{"formula": "indium aluminum selenide (InAlSe2)", "sg": "I-42d", "case": "at 1 GPa", "xc": "WC", "calculated minimum direct energy gap [eV]": 1.584}
{"formula": "potassium sulfide (K2S3)", "sg": "Cmc2_1", "xc": "HSE06", "calculated minimum direct energy gap [eV]": 2.343}
{"formula": "aluminum bismuth oxide (AlBiO3)", "sg": "C2/m", "xc": "HSE06", "calculated minimum direct energy gap [eV]": 4.022, "median of the optical transition energies [eV]": 7.802}
{"formula": "Bi2Ge2O7", "sg": "Fd-3m", "case": "on the lattice of Bi2Sn2O7", "xc": "TM", "calculated minimum direct energy gap [eV]": 2.072}
{"formula": "Sn2TiO4", "sg": "P42/mbc", "xc": "PBE0", "calculated minimum direct energy gap [eV]": 2.745, "measured": "band gap 1.5 eV (powder, surface photovoltage spectroscopy)"}
{"formula": "RbCdCl2Br", "sg": "P4/mmm", "xc": "evGW@r²SCAN", "calculated minimum direct energy gap [eV]": 5.089}
{"formula": "Sn3GeTe4", "sg": "P2/c", "case": "+3% uniaxial strain along [001], other dimensions held", "xc": "mBJ", "calculated minimum direct energy gap [eV]": 0.305}
{"formula": "In3PAs2", "sg": "Imm2", "case": "+1.6% biaxial strain in the (001) plane", "xc": "HSE06", "calculated minimum direct energy gap [eV]": 0.502, "measured": "unstrained In3PAs2 (alloy, F-43m): band gap 0.7 eV (0 K, transmission edge and photoluminescence)"}
{"formula": "SiCl3", "sg": "R-3", "case": "at 1.5 GPa", "xc": "HSE06+D3", "calculated minimum direct energy gap [eV]": 6.468, "median of the optical transition energies [eV]": 11.23}
{"formula": "rubidium lithium titanium fluoride (RbLiTiF6)", "sg": "P312", "xc": "r²SCANh", "calculated minimum direct energy gap [eV]": 6.753}
{"formula": "CuCNS", "sg": "P6_3mc", "xc": "TPSSh", "calculated minimum direct energy gap [eV]": 3.390, "median of the optical transition energies [eV]": 6.387, "measured": "CuCNS (rhombohedral beta-CuCNS, R3m): smallest direct gap 3.84 eV (film, UV-vis absorption)"}
{"formula": "InB3P3As", "sg": "Cm", "case": "+1% biaxial strain in the (001) plane", "xc": "HSE06", "calculated minimum direct energy gap [eV]": 0.949}
{"formula": "potassium gold cadmium selenide (KAuCdSe2)", "sg": "P2/c", "xc": "AM05", "calculated minimum direct energy gap [eV]": 2.092}
{"formula": "Li2CdGeSe3Te", "sg": "Cm", "xc": "GW (G0W0 from r²SCAN)", "calculated minimum direct energy gap [eV]": 2.411}
{"formula": "CaPbTl2Se2Br2", "sg": "R3m", "case": "+3.6% shear strain between [0001] and [11-20]", "xc": "TPSS", "calculated minimum direct energy gap [eV]": 1.402}
{"formula": "C3H12GaN", "sg": "R3m", "xc": "LDA", "calculated minimum direct energy gap [eV]": 5.276}
{"formula": "In2Ga4Te5Se", "sg": "Cm", "case": "-1.5% biaxial strain in the (010) plane", "xc": "HSE06+D3", "calculated minimum direct energy gap [eV]": 1.493, "total energy per atom referenced to zero strain [meV atom⁻¹]": 2.229, "mean in-plane stress σ_∥ (positive = tensile) [GPa]": -0.971}
{"formula": "iron bromide (FeBr3)", "sg": "R-3", "case": "at 1 GPa", "xc": "HSE06", "calculated minimum direct energy gap [eV]": 2.385, "maximum site-projected spin moment [μ_B]": 4.083, "measured": "FeBr3 (R-3) at ambient pressure: ordered moment 4.9 μB (single crystal, for Fe, 4.8 K, single-crystal neutron diffraction)"}
{"formula": "Cd2HfTiO6", "sg": "R3", "case": "-1.5% uniaxial strain along [0001]", "xc": "HSE06", "calculated minimum direct energy gap [eV]": 4.834, "total energy per atom referenced to zero strain [meV atom⁻¹]": 1.520, "uniaxial stress (+ tensile, − compressive) [GPa]": -2.443}
{"formula": "Sr3Mg2P4", "sg": "C2/m", "case": "-1% biaxial strain in the (100) plane", "xc": "r2SCAN", "remark": "doubtful: the gap is so narrow that the bands may be crossed or inverted", "calculated minimum direct energy gap [eV]": 0.081}
{"formula": "Cu2SO3", "sg": "P2_1/c", "xc": "HSE06", "calculated minimum direct energy gap [eV]": 3.412, "median of the optical transition energies [eV]": 8.432}
{"formula": "Cs2BaClI3", "sg": "Immm", "xc": "r²SCAN0", "calculated minimum direct energy gap [eV]": 5.739}
{"formula": "beta-Li3TaO4", "sg": "C2/c", "case": "+2% uniaxial strain along [001], other dimensions held", "xc": "PBEsol", "calculated minimum direct energy gap [eV]": 4.560, "measured": "unstrained Li3TaO4 (C2/c): smallest direct gap 4.85 eV (diffuse reflectance)"}
{"formula": "gallium aluminum arsenide (GaAl2As3)", "sg": "P3m1", "case": "+3.6% biaxial strain in the (0001) plane", "xc": "PBEsol", "calculated minimum direct energy gap [eV]": 0.484}
{"formula": "BeHg3SeTe3", "sg": "Amm2", "xc": "HSE06", "calculated minimum direct energy gap [eV]": 0.536, "direction-averaged hole mass m_h (harmonic mean) [m_e]": 0.116}
{"formula": "cinnabar-type HgTe", "case": "-1.2% uniaxial strain along [0001]", "xc": "HSE03", "calculated minimum direct energy gap [eV]": 1.248, "median of the optical transition energies [eV]": 3.232, "measured": "unstrained HgTe (F-43m): band gap 0 eV (a semimetal, at an unstated temperature)"}
{"formula": "magnesium zinc oxide (MgZnO2)", "sg": "I-42d", "case": "+0.75% biaxial strain in the (001) plane", "xc": "evGW@r²SCAN", "calculated minimum direct energy gap [eV]": 5.044, "measured": "MgZnO2 (alloy, P63mc): band gap 4.5 eV (film)"}
{"formula": "CdAl4P4Se", "sg": "R3m", "xc": "PBE0-1/3", "calculated minimum direct energy gap [eV]": 4.388}
{"formula": "strontium calcium iron nitride (SrCaFeN2)", "sg": "C2/m", "case": "-2.25% uniaxial strain along [100], other dimensions held", "xc": "HSE06", "calculated minimum direct energy gap [eV]": 2.254, "maximum site-projected spin moment [μ_B]": 3.206, "total energy per atom referenced to zero strain [meV atom⁻¹]": 2.401, "uniaxial stress (+ tensile, − compressive) [GPa]": -1.800}
{"formula": "Nb2MoO8", "sg": "C2/m", "case": "on the lattice of V2MoO8", "xc": "HSE06", "calculated minimum direct energy gap [eV]": 1.810}
{"formula": "cesium aluminum selenide (CsAlSe2)", "sg": "C2/c", "case": "on the lattice of CsGaSe2", "xc": "HSE06", "calculated minimum direct energy gap [eV]": 3.763, "direction-averaged hole mass m_h (harmonic mean) [m_e]": 1.478}
{"formula": "C8H10N2Se6", "sg": "P1", "xc": "M11", "remark": "doubtful", "calculated minimum direct energy gap [eV]": 3.984}